Calculated properties

Experimentally, bulk Sb2SeTe2 (alloy, R-3m) has a band gap of 0.42 eV (98 K, FTIR). A 2D sheet of rhombohedral Sb2SeTe2 (R-3m) (3 layers) was studied in PBE+D3(BJ), where its calculated band gap E_g equals 0.38 eV. A 2D sheet of ordered GaTe0.5Se0.5 was studied in DFT-PBE, where its calculated band gap E_g equals 1.25 eV. Within DFT-HSE06, rhombohedral BiSnSbSe4 (R3m) is found to have a calculated band gap E_g of 0.41 eV. Within GLLB-SC, a sheet of W2SSe3 (C2/m) (2 layers) is found to have a calculated band gap E_g of 1.94 eV. a (010)-oriented monoclinic ordered Al0.5Ga0.5As surface (Cm) (17.9 Å film) was studied in PW91, where its calculated band gap E_g equals 1.23 eV. In the lab, bulk Cu2O (Pn-3m) shows a band gap of 2.1 eV (298 K). The (111) surface of Cu2O (Pn-3m) (7.3 Å film) was studied in HSE03, where its calculated band gap E_g equals 1.69 eV. thortveitite-type cadmium pyrovanadate was studied in DFT-r2SCAN, where its calculated band gap E_g equals 2.75 eV. Measurements on bulk In0.5Ga0.5Sb (alloy, F-43m) find a band gap of 0.34 eV. a (11-20)-oriented CuPt-ordered In0.5Ga0.5Sb surface (R3m) (4.5 Å film) was studied in DFT-PBEsol, where its calculated band gap E_g equals 1.01 eV. rhombohedral SnGeSeTe (R3m) was studied in r2SCAN+rVV10, where its calculated band gap E_g equals 0.52 eV. In experiments on Hg (I4/mmm), the band gap is 0 eV (β, a metal, no gap). Within DFT (LDA), β-mercury is found to have a calculated band gap E_g of 0.00 eV. Cd6TeSSe4 (Cm) was studied in HSE06@PBE, where its calculated band gap E_g equals 1.17 eV. Within DFT (LDA), rhombohedral NbTaLiNaO6 (R3) is found to have a calculated band gap E_g of 4.17 eV. Within DFT (LDA), a 2D sheet of trigonal ordered Hf0.75Ti0.25S2 (P-3m1) (2 layers) is found to have a calculated band gap E_g of 0.51 eV. A (110)-cut slab of ZnSnSb2 (zinc tin antimonide) (about 9 Å thick, with As for the outermost Sb) was studied in DFT-PBEsol, where its calculated band gap E_g equals 0.27 eV. Within DFT-PBEsol, a (100)-oriented tetragonal Co2Sb surface (P4/nmm) (9.3 Å film) is found to have a calculated band gap E_g of 0.00 eV. tetragonal ThHfSi2O8 (I-4m2) was studied in HSE03, where its calculated band gap E_g equals 6.20 eV.